Computed values

Task: estimate the DFT-LDA result for ordered Mg<sub>0.5</sub>Zn<sub>0.5</sub>O [Cm].
Answer: V/N 12 Å^3/atom

Q: What does DFT-LDA give for VW2N3 [R32] (R32 order with 42% unlike pairs)?
A: The V/N is 9 Å^3/atom.

Task: estimate the GGA-PBE result for hafnium tantalum niobium carbide (HfTa<sub>2</sub>NbC<sub>4</sub>) [Cmmm] (+3% [100] uniaxial strain).
Answer: V/N 12 Å^3/atom

Q: What does rev-vdW-DF2 give for rubidium palladium sulfide (Rb<sub>2</sub>Pd<sub>3</sub>S<sub>4</sub>) [Fddd]?
A: The V/N is 25 Å^3/atom.

Q: What does GGA-PBEsol give for hafnium platinum silicide (HfPt<sub>6</sub>Si<sub>6</sub>) [P6/mmm] (at a pressure of 5 GPa)?
A: The V/N is 15 Å^3/atom.

Q: What does PBE+U give for NiSO4 [Cmcm]?
A: The V/N is 11 Å^3/atom.
In the lab, NiSO4 (Cmcm) shows a volume of 10.68 Å³/atom (diffraction).

Task: estimate the PET-OMat-S (machine-learned potential) result for Zr3CN2 [P-3m1] (-1.5% biaxial strain in the (11-20) plane).
Answer: V/N 12 Å^3/atom

Task: estimate the PET-OMat-S (machine-learned potential) result for calcium zirconium nickel germanide (CaZrNi<sub>4</sub>Ge<sub>4</sub>) [C2/m].
Answer: V/N 16 Å^3/atom

Task: estimate the PET-MAD-S 1.6 (machine-learned potential) result for ilmenite-type SnMgO<sub>3</sub> (at a pressure of 2.5 GPa).
Answer: V/N 11 Å^3/atom

Q: What does PET-OMat-S (machine-learned potential) give for zirconium tantalum carbide (ZrTa<sub>3</sub>C<sub>4</sub>) [C2/m] (biaxially strained by -0.5% in the (001) plane)?
A: The V/N is 12 Å^3/atom.

Task: estimate the rev-vdW-DF2 result for zinc tin sulfide (ZnSnS<sub>2</sub>) [R3m].
Answer: V/N 25 Å^3/atom

Task: estimate the GFN1-xTB (tight binding) result for In4PAs2Sb [R3m] (-0.75% biaxial strain in the (0001) plane).
Answer: V/N 29 Å^3/atom

Q: What does MACE-MPA-0 (machine-learned potential) give for BaSrRu2O6 [Amm2] (+1.2% biaxial strain in the (001) plane)?
A: The V/N is 13 Å^3/atom.

Task: estimate the DFT-LDA result for HfZrO4 [I41/amd].
Answer: V/N 10 Å^3/atom

Q: What does GGA-PBEsol give for potassium neodymium telluride (KNdTe<sub>2</sub>) [R-3m]?
A: The V/N is 36 Å^3/atom.
In experiments on KNdTe2 (R-3m), the volume is 36.97 Å³/atom (diffraction).

Task: estimate the GGA-PBE result for potassium sodium lead nitride (KNaPbN<sub>2</sub>) [P-4m2] (+0.75% [110] uniaxial strain).
Answer: V/N 22 Å^3/atom